Calculated properties

## In₃B₃P₅As [No. 156]
PBE results
density of states within about 0.4 eV of the Fermi level: 0.119 states/eV per atom

## Ag₂AuSn [No. 6]
r2SCAN+D3(BJ) results
volume: 18.5 Å³/atom

## ScGaO₃ [No. 161]
LDA results
volume: 10.4 Å³/atom

## InGaSe₃ [No. 167]
PBEsol results
remark: doubtful: it includes the strain energy of another functional's geometry
formation energy: -0.35 eV/atom

## Ba2ZrTiO6 [P4mm], -2% biaxial strain in the (110) plane
rigid-ion Morse (force field) results
remark: doubtful
energy relative to the unstrained cell: 11.06 meV/atom
mean in-plane stress, positive in tension: -6.715 GPa

## HfNiGe₂ [No. 26], +1.5% isotropic strain within the (001) plane
PBE results
lattice constant a: 3.175 Å
lattice constant b: 6.841 Å
lattice constant c: 6.190 Å
density: 9.447 g/cm³
mean distance to the nearest neighbour: 2.509 Å
shortest distance from Ni to its first shell of neighbours: 2.407 Å

## KLaSn₂O₆ [No. 121], -0.75% isotropic strain within the (001) plane
PBEsol+D3 results
volume: 13.3 Å³/atom

## Au₅CuSn₂ [No. 25]
PBE results
remark: doubtful: it relaxed to a cell whose proportions differ from the given one's by over 8%
volume: 18.7 Å³/atom

## Pt₅Te₄ [No. 14]
r2SCAN results
density of states within about 0.4 eV of the Fermi level: 0.347 states/eV per atom

## LuHf₂TaO₈ [No. 82]
r2SCAN results
mean electron effective mass: 1.89 m_e

## C15 ZrMn₂ [No. 227]
AM05 results
remark: doubtful: it includes the strain energy of another functional's geometry
formation energy: -0.21 eV/atom
observed: ZrMn2 (P63/mmc): formation enthalpy = -66.6 kJ/mol (high-temperature drop calorimetry)

## trirutile ZnTa₂O₆
LDA results
calculated band gap: 2.72 eV
observed: ZnTa2O6 (Pbcn): band gap = 4.36 eV

## ordered HgS₀.₅Se₀.₅ [No. 115]
LDA results
lowest optical phonon at the zone centre (negative if imaginary): 21.74 cm⁻¹

## TaWGe₄ [No. 65]
PBEsol results
density of states within about 0.2 eV of the Fermi level: 0.280 states/eV per atom

## zinc-blende ZnSe [F-43m]
PET-MAD-S 1.6 (machine-learned potential) results
volume: 22.7 Å³/atom
observed: volume = 22.55 Å³/atom (diffraction)

## Fe3Si [Pm-3n]
SCAN results
density of states within about 0.2 eV of the Fermi level: 0.447 states/eV per atom
spin polarisation near the Fermi level: -15.07 %
largest spin moment on one atom: 2.600 μB
observed: Fe3Si (DO3, Fm-3m): ordered moment = 2.23 μB (for Fe, D site, 8 nearest Fe neighbours, neutron diffraction)

## ordered Ta₀.₅Nb₀.₅As₀.₅P₀.₅ [No. 25]
PBEsol results
longest distance from P to its first shell of neighbours: 2.548 Å

## ZnTlInO4 [R3m]
PBE results
density: 7.504 g/cm³
mean distance to the nearest neighbour: 2.104 Å
lattice constant a: 3.583 Å
lattice constant c: 26.79 Å
mean distance from the In site to its 5 nearest neighbours: 2.115 Å

## In2BiBr [Imm2], +2.25% biaxial strain in the (001) plane
PET-OMat-S (machine-learned potential) results
remark: doubtful: it relaxed to a cell whose proportions differ from the given one's by over 8%
energy relative to the unstrained cell: 5.355 meV/atom
mean in-plane stress, positive in tension: 1.127 GPa

## PbSnBr4 [R-3m]
rev-vdW-DF2 results
remark: without LO-TO splitting
highest zone-center phonon frequency: 157 cm-1

## MoS₂, 2D sheet, isotropic in-plane strain of +2.4%
BLYP results
electron affinity: 4.68 eV

## Mg4Te3Se [P-43m]
LDA results
shear modulus (Hill average): 12.78 GPa
Young's modulus (Hill average): 34.78 GPa
elastic constant C11: 51.62 GPa
elastic constant C12: 36.41 GPa
elastic constant C44: 18.10 GPa

## Ag4SiCO6 [C2]
PBE results
mean distance from the Ag site to its 4 nearest neighbours: 2.489 Å

## Mo6Co8Ni8Ge7 [Fm-3m]
PBE results
net magnetic moment: 0.19 μB/atom